DFT results

At the PBE level, NiPtGeSi [Pmn21] (remark: doubtful: it includes the strain energy of another functional's geometry) shows an energy of formation of -0.44 eV per atom.
At the rev-vdW-DF2 level, WMoO6 [Pm] shows a calculated smallest direct gap of 2.301 eV.
At the PBE level, the Al2B2N3P(010) surface [Cm] (d_slab = 5.4 Å) shows an electron affinity of 3.02 eV.
At the PBEsol level, Al2Ti [Cmcm] shows a lattice constant a of 3.938 Å, a lattice constant b of 12.84 Å and a lattice constant c of 3.757 Å.
At the rev-vdW-DF2 level, Ga2In3Te3Se2 [C2/m] shows a density of states within about 0.2 eV of the Fermi level of 0.433 states/eV per atom.
According to rSCAN, AlGa2As3 [Imm2] (remark: doubtful: it includes the strain energy of another functional's geometry) has an energy of formation of -0.52 eV per atom.
According to HSE06@PBE, the SrSO3(010) surface [P21/m] (d_slab = 7.9 Å) has an electron affinity of 1.40 eV.
At the PBEsol level, GeO2 [I41/amd] shows a lattice constant a of 3.722 Å and a lattice constant c of 9.108 Å.
According to LDA, the GaHgScO4(11-20) surface [R3m] (d_slab = 6.7 Å) has an electron affinity of 5.00 eV.
At the PBEsol level, neutral Va_O in low cristobalite (SiO2) (O-rich case, periodic cell with 24 atoms) (remark: doubtful) shows a defect formation energy of 5.21 eV.
At the PBE level, Hf substituting for Ta (6-fold site) in Ta3CN2 [Cm] (1 in 18) (remark: doubtful) shows a substitution energy of -0.13 eV.
At the HSE06 level, Ag3SbSe3 [R3c] shows a calculated band gap of 1.31 eV.
At the PBE level, Al4Sr [I4/mmm] shows a lattice constant a of 4.450 Å and a lattice constant c of 11.25 Å. In experiments on it, a = 4.463 Å (BaAl4 type).
At the PBE+D3(BJ) level, a two-dimensional crystal of Sb2S3 [R-3m] (3-layer stack) shows a mean distance to the nearest neighbour of 2.705 Å, a height between the outermost atoms of 24.66 Å and a mean spacing of the layers of 9.087 Å.
At the PBE level, Sn4Pd [Ccce] shows an energy of formation of -0.23 eV per atom. In the lab, it shows a formation enthalpy of -135 kJ/mol.
According to AM05, Co substituting for Li in LiH [Fm-3m] (1 in 27) has a net spin moment of the cell of 2 μB and a largest spin moment on one atom of 1.450 μB.
According to PBE, Ga_Si (site 6 of 7) in ordered Ge0.125Si0.875C [P3m1] (x_Ga = 14.3%) (remark: doubtful) has a net spin moment of the cell of 0.153 μB and a largest spin moment on one atom of 0.023 μB.
At the r2SCAN level, a sheet of MgAl2H8 shows an ionization potential of 8.18 eV.
At the PBEsol level, a (10-11) thin film of Sb (around 11 Å in thickness) (remark: doubtful: a label or description may not fit the structure that was computed) shows a work function of 4.53 eV.
According to MACE-MPA-0 (machine-learned potential), NaCl-type InTe has a volume of 31.2 Å³ per atom. Experiment gives it a volume of 29.22 Å³/atom (diffraction).
At the PET-OMat-S (machine-learned potential) level, Zn2AuNi2Ti [P4mm] (remark: without LO-TO splitting) shows a top optical phonon of 228 cm⁻¹.
According to r2SCAN, Sn2Si2SSe7 [P1] has a mean electron mass of 0.86 electron masses.
At the LDA level, Sb substituting for Te (next to 3 Ti) in HfTiSe2Te2 [P3m1] (1 in 8) shows a density of states within about 0.4 eV of the Fermi level of 0.402 states/eV per atom.
According to WC, the cubic FeVSb(110) surface (d_slab = 10.2 Å) (remark: doubtful: it includes the strain energy of another functional's geometry) has a surface energy of 2.18 J/m².
According to HSE06@PBE, the anatase HfO2(001) surface (d_slab = 7.8 Å) has a calculated band gap of 5.53 eV. As measured, bulk HfO2 (amorphous) has a band gap of 5.7 eV (electron energy loss spectroscopy).
According to LDA, Zr2CaPbO6 [I-42m] has a volume of 13.1 Å³ per atom.
According to r2SCAN, Sn2ZrHfO8 [Pmm2] has a highest zone-centre vibration of the computed cell of 958.6 cm⁻¹ and an energy of mixing from HfSnO4 and ZrSnO4 in the Pmma structure of 0.066 meV/atom.
At the PET-OMat-S (machine-learned potential) level, the (110) surface of CdZnTe2 [I-42d] (8.9 Å film) shows a surface energy of 0.21 J/m².
At the WC level, the ordered Ga0.5Al0.5As(11-20) surface [P3m1] (d_slab = 8.0 Å) shows an electron affinity of 3.83 eV.
According to LDA, a neutral Se vacancy (site 1 of 3) in W2SSe3 [P-6m2] (36-atom cell, from the pure elements) (remark: doubtful: it includes the strain energy of another functional's geometry) has a defect formation energy of 3.20 eV.
At the PBEsol level, AlScY2N4 [P2/m] shows a lattice constant a of 5.619 Å, a lattice constant b of 3.241 Å and a lattice constant c of 5.659 Å.
At the PET-MAD-S 1.6 (machine-learned potential) level, B substituting for Si (site 2 of 6) in Si3CGe2 [Cm] (1 in 18) shows a substitution energy of 0.51 eV.